## NaTiO(AsO4) [P21/c]
r2SCAN results
magnetic moment: 0.00 μB/atom

## Li2NiAlO4 [P2/m]
r2SCAN+U results
formation energy: -2.26 eV/atom

## KOsCl6 [F-43m]
r2SCAN+rVV10 results
density: 3.26 g/cm³
cohesive energy: 3.30 eV/atom

## BHS [P213]
PBE results
formation energy: -0.27 eV/atom

## Li2BeC [P4/nmm]
r2SCAN results
magnetic moment: 0.00 μB/atom

## Bi2Al4O9 [Pbam]
HSE06 results
volume: 11.9 Å³/atom
observed: volume 11.87 Å³/atom (diffraction)

## HgTaO3 [R-3]
r2SCAN+U results
formation energy: -2.28 eV/atom

## AuAlS2 [R-3m]
HSE06 results
calculated band gap: 2.48 eV

## LiBH4 (lithium borohydride) [Pnma]
r2SCAN results
magnetic moment: 0.00 μB/atom

## U5Ge4 [P63/mcm]
r2SCAN results
formation energy: -0.39 eV/atom

## LaHCl2 [P63/mmc]
r2SCAN+rVV10 results
formation energy: -2.17 eV/atom

## TaO2F (tantalum dioxyfluoride) [Pnma]
r2SCAN+rVV10 results
density: 7.72 g/cm³
energy above competing phases: 61 meV/atom
cohesive energy: 6.95 eV/atom